Simulation summary

PBE0@PBE run on Na2MgGeO4 (space group C2/m) finished: calculated energy band gap = 5.3 eV
GLLB-SC run on PtTe2, ultrathin sheet, +1% equibiaxial in-plane strain finished: calculated energy band gap = 1.1 eV
PBE+U run on Mn5LaSr4O13 (space group Pm, no. 6) finished: atomic volume = 13 Å³/atom
DFT-PBE run on NiPdGeSi (space group Pmc21, no. 26), (001) in-plane biaxial strain of +1% finished: maximum first-shell bond length around nickel = 2.466 Å, out-of-plane strain ε_⊥ for the (001) orientation = -1.191 %
DFT-PBEsol run on SnGe7S2Se6 (space group Pm, no. 6), (001) in-plane biaxial strain of +1.6% finished: calculated energy band gap = 0.8 eV
GW (G₀W₀@PBE) run on KCdF3 (space group Pm-3m), on the lattice of KZnF3 finished: calculated energy band gap = 6.3 eV
revPBE run on AlInN2 (space group P3m1, no. 156), (0001) in-plane biaxial strain of -0.5% finished: energy difference ΔE with respect to the unstrained lattice = 0.610 meV atom⁻¹, average of the two in-plane principal stresses (tension taken as positive) = -1.443 GPa
PBE+D3(BJ) run on Mo3TaS8 (space group P-6m2, no. 187), (0001) in-plane biaxial strain of +3% finished: atomic volume = 19 Å³/atom
DFT-PBEsol run on Ce3Tl (space group Pm-3m), +3% biaxial strain in the (001) plane, other dimensions held finished: electronic DOS in a window of about ±0.2 eV centered on the Fermi energy = 3.402 states/eV per atom, Fermi velocity averaged over the Fermi surface = 1.155 10⁵ m/s, electron spin polarization in an energy window around E_F = 45.60 %, highest spin magnetic moment among all atomic sites = 0.805 μ_B, energy difference ΔE with respect to the unstrained lattice = 13.10 meV atom⁻¹, average of the two in-plane principal stresses (tension taken as positive) = 3.038 GPa
DFT-PBEsol run on NbTiCSi (space group R3m, no. 160) finished: electronic DOS in a window of about ±0.2 eV centered on the Fermi energy = 0.590 states/eV per atom, Fermi velocity averaged over the Fermi surface = 4.216 10⁵ m/s
DFT (r2SCAN) run on Ba2LaNbO6 (space group C2/m), +3% uniaxial strain along [001] finished: calculated energy band gap = 3.5 eV
DFT-PBEsol run on Ga2InAlO6 (space group R3, no. 146) finished: m_e* = 0.24 m_e
DFT (r2SCAN) run on Ga4Pt4YLa (space group P4mm, no. 99), at 12 GPa (remark: doubtful) finished: Fermi-level density of states = 0.510 states/eV per atom
SevenNet-0 (machine-learned potential) run on PtCoTi2Si2 (space group P21/m, no. 11) finished: G_Hill = 46.13 GPa, polycrystalline Young's modulus (Hill) = 127.5 GPa
MACE-MPA-0 (machine-learned potential) run on BiFeO3 (space group R3c) (remark: not the ground state) finished: atomic volume = 13 Å³/atom; vs expt.: volume = 12.36 Å³/atom (296 K, diffraction)
GFN1-xTB (tight binding) run on 2H-SiC (space group P63mc) finished: longitudinal sound speed in the polycrystalline material = 11.37 km s⁻¹, transverse sound velocity v_t of the polycrystalline aggregate = 6.721 km s⁻¹, elastic-constant Debye temperature T_D = 987.4 K; vs expt.: SiC (3C, F-43m): Debye temperature = 1200 K (300 K); SiC (phase not stated): longitudinal speed of sound = 12021 m/s, or 12.021 km/s (ceramic, direct sintered, density 3.147 g/cm3, ultrasonic), transverse speed of sound = 7750 m/s (ceramic, ultrasonic pulse-echo)